Simulation summary

rhombohedral KNbO3 [R3m], +2% uniaxial strain along [0001] by GW (G0W0 from PBE) => computed band-gap energy 4.03 eV
SiSSe, sheet by DFT-PBEsol => computed band-gap energy 0.61 eV
rhombohedral AgBiSe2 [R-3m], +1.5% uniaxial strain along [0001] by HSE06@PBE => computed band-gap energy 0.83 eV; vs experiment: unstrained AgBiSe2 (P-3m1): band gap 0.6 eV (at an unstated temperature)
zinc-blende BP [F$\bar{4}$3m], (111)-plane biaxial strain: -1.5% by GW (G0W0 from PBE) => computed band-gap energy 1.79 eV; vs experiment: unstrained BP (F-43m): band gap 2.0 eV (298 K)
WSSe [P$\bar{3}$m1] by r2SCAN+rVV10 => computed band-gap energy 1.04 eV; vs experiment: WSSe (P3m1): optical gap 1.9 eV (film, 1 layer, 0 K, photoluminescence)
ordered In0.25Ga0.25Al0.5As0.25P0.5Sb0.25 [Pm], +2.25% shear strain between [001] and [010] by MS2 => computed band-gap energy 0.68 eV
KSbO3 [Pnma], -1.2% biaxial strain in the (100) plane by HSE06@PBE (remark: doubtful: a single step from semilocal orbitals may not be sound here) => computed band-gap energy 0.59 eV
GaAlAsSb [P3m1], (0001)-plane biaxial strain: +2% by DFT-HSE06 => computed band-gap energy 0.87 eV
ordered PbS$_{0.875}$Se$_{0.125}$ [P2/m], (001)-plane biaxial strain: -1.5% by LAK => computed band-gap energy 0.81 eV
SnSi7C8 [Pm], +2.25% shear strain between [010] and [001] by HSE06@PBE => computed band-gap energy 2.40 eV
olivine LiFePO$_4$ by DFT-PBEsol (remark: doubtful: the gap is so narrow that the bands may be crossed or inverted) => computed band-gap energy 0.12 eV
TaTi$_2$C$_2$Si [P$\bar{6}$m2] by LAK => computed band-gap energy 0.00 eV
SrC$_2$N$_2$S$_2$ [C2/c] by DFT-PBEsol => computed band-gap energy 3.69 eV
RuPdNiSi$_6$ [P3m1] by r2SCAN+rVV10 => computed band-gap energy 0.00 eV
tetragonal Pb3SSeTe [I4mm] by DFT-PBE => computed band-gap energy 0.68 eV
Hf$_3$Si$_3$N$_8$ [P31c] by DFT-HSE06 => computed band-gap energy 3.55 eV
ZrWS$_2$Se$_2$, two-dimensional structure by DFT-PBE => computed band-gap energy 0.00 eV
Na$_2$TeO$_3$ [Pma2], -0.75% [100] uniaxial strain by RPBE => computed band-gap energy 2.55 eV
gamma-Si$_3$N$_4$, under 8 GPa by DFT-PBE => computed band-gap energy 3.39 eV; vs experiment: Si3N4 (c (cubic), Fd-3m) at ambient pressure: band gap 4.8 eV
TiSiC2 [P3m1], +0.75% biaxial strain in the (0001) plane by DFT-PBEsol => computed band-gap energy 1.06 eV
CsCdP$_3$O$_6$ [R3] by mBJ => computed band-gap energy 5.19 eV
rock-salt LuS [Fm$\bar{3}$m] by DFT (LDA) => computed band-gap energy 0.00 eV
MnFeNi2P2 [Pmn21], +2% uniaxial strain along [100] by DFT (LDA) => computed band-gap energy 0.00 eV
Hf$_2$CO$_2$ [I$\bar{4}$m2], under 3 GPa by DFT-HSE06 => computed band-gap energy 1.35 eV
clinosafflorite (CoAs$_2$), +4.5% [010]/[001] shear strain by r2SCANh (remark: doubtful: the step to a band edge, which was taken from another method's bands, may not hold here) => computed band-gap energy 0.61 eV; vs experiment: unstrained CoAs2 (P21/c): band gap 0.35 eV (thermal gap, approximate)
TiNbV$_2$N$_4$ [P3m1], -4.5% equibiaxial strain in (0001), other strain components zero by DFT-PBEsol => computed band-gap energy 0.00 eV
TiTa [Cmmm] by DFT-r2SCAN => computed band-gap energy 0.00 eV
ordered In$_{0.5}$Al$_{0.5}$P [R3m] by DFT-PBEsol => computed band-gap energy 1.11 eV; vs experiment: In0.5Al0.5P (zincblende random alloy, F-43m): smallest direct gap 2.6 eV (film, low-temperature optical absorption)
LaNbO$_4$ [P$\bar{4}$m2] by DFT-PBE => computed band-gap energy 1.38 eV; vs experiment: LaNbO4 (monoclinic fergusonite, C2/c): band gap 4.35 eV (powder, UV-vis diffuse reflectance)
B2 TiRu [Pm$\bar{3}$m] by TPSS => computed band-gap energy 0.00 eV; vs experiment: band gap 0 eV (B2, a metal, no gap)
elpasolite K$_2$NaAlF$_6$, (111)-plane biaxial strain: -2% by HSE03 => computed band-gap energy 9.26 eV
HfWO$_5$ [Pmn2$_1$], (100)-plane biaxial strain: +2% by HSE06@PBE => computed band-gap energy 2.75 eV